Computed values

HSE06 hybrid DFT predicts that tetragonal MnGaSn intermetallic (I4mm) (biaxially strained by +0.5% in the (001) plane) has a net magnetization of 0.00 μB/atom.
rVV10 predicts that rhombohedral Se4O9 (R-3) (biaxially strained by -1% in the (0001) plane) has an average volume per atom of 12.8 Å3/atom.
r2SCAN meta-GGA predicts that monoclinic In3YSb2Se6 (Cm) has a ΔH_f of -0.70 eV per atom.
HSE06 hybrid DFT predicts that Zr3Ru (Immm) has a ΔH_f of -0.38 eV per atom.
WC predicts that tetragonal indium tin sulfide In2SnS (I-42d) (in the unit cell of In2SnSe) has a calculated VBM–CBM gap of 0.00 eV.
optB86b-vdW predicts that orthorhombic strontium nickel silicide SrNiSi3 (Fmm2) has an electronic DOS in a window of about ±0.4 eV centered on the Fermi energy of 0.315 states/eV per atom.
r2SCAN meta-GGA gives monoclinic sodium indium gallium iodide NaIn2GaI4 (P2/m) (uniaxial strain ∥ [001]: +1.5%) (remark: without LO-TO splitting) an ω_max(Γ) of 125 cm-1.
GGA-PBEsol gives CrFe2Ir9 (P-3m1) (remark: doubtful: two programs disagree under PBEsol) a net magnetization of 0.51 μB/atom.
TASK gives tetragonal cesium thallium iodide Cs4TlI5 (I4) (remark: doubtful) a m_h* (harmonic average over directions) of 3.520 m_e.
r2SCAN meta-GGA gives CuIr3 (Cmmm) (-1.2% uniaxial strain along [100]) an average volume per atom of 13.8 Å3/atom.
mBEEF predicts that rhombohedral Ce2TeH4 (R-3m) has a ΔH_f of -0.81 eV per atom.
DFT-LDA gives monoclinic BaSF (C2/m) a lowest zone-center optical phonon frequency (negative if imaginary) of 72.80 cm-1.
Experiment gives S (orthorhombic (rhombic), Fddd) at ambient pressure a highest zone-centre phonon of 477 cm⁻¹ (100 K, Raman-active Ag internal mode, Raman scattering). HSE06+D3 gives orthorhombic S (Cmme) (P = 2 GPa) (remark: without LO-TO splitting) an ω_max(Γ) of 780 cm-1.
PET-OMAD-S (machine-learned potential) predicts that tetragonal NbZn2Al3 intermetallic (P4/mmm) has an average volume per atom of 15.7 Å3/atom.
r2SCAN meta-GGA gives monoclinic ZnInCd3 intermetallic (Cm) (in the unit cell of ZnInGa3) a lowest zone-center optical phonon frequency (negative if imaginary) of 40.65 cm-1.
HSE06 hybrid DFT gives orthorhombic hafnium titanium zirconium nitride HfTiZr2N (Pmmm) an average volume per atom of 17.4 Å3/atom.
DFT-LDA predicts that LaPtNiGa (R3m) has a ΔH_f of -0.75 eV per atom.
HSE06 hybrid DFT predicts that Cs2RbKH4 (P4/mmm) has a ΔH_f of -0.17 eV per atom.
r2SCAN meta-GGA predicts that trigonal yttrium zirconium nitride Y2ZrN3 (P-3m1) (P = 12 GPa) (remark: without LO-TO splitting) has an ω_max(Γ) of 546 cm-1.
N12 gives hexagonal scandium indium sulfide ScInS2 (P6_3/mmc) (remark: doubtful) a m_e* of 0.43 m_e.
r2SCAN+rVV10 gives trigonal tin selenide SnSe (P3m1) ((0001) in-plane biaxial strain of +2.4%, no out-of-plane cell relaxation) an avg. NN distance r_NN of 2.768 Å, a shortest Sn–X distance (X in the first shell) of 2.768 Å and a distance from tin to the furthest atom in its first coordination sphere of 2.768 Å.
In the lab, CaSb2 (P21/m) shows a band gap of 0 eV (a metal, no gap). HSE06 hybrid DFT predicts that monoclinic calcium antimonide CaSb2 (P2_1/m) has a calculated VBM–CBM gap of 0.00 eV.
LDA+SOC predicts that CdAg3 (P-6m2) has a calculated VBM–CBM gap of 0.00 eV.
WC gives PtPd3 (P-6m2) an average volume per atom of 14.8 Å3/atom.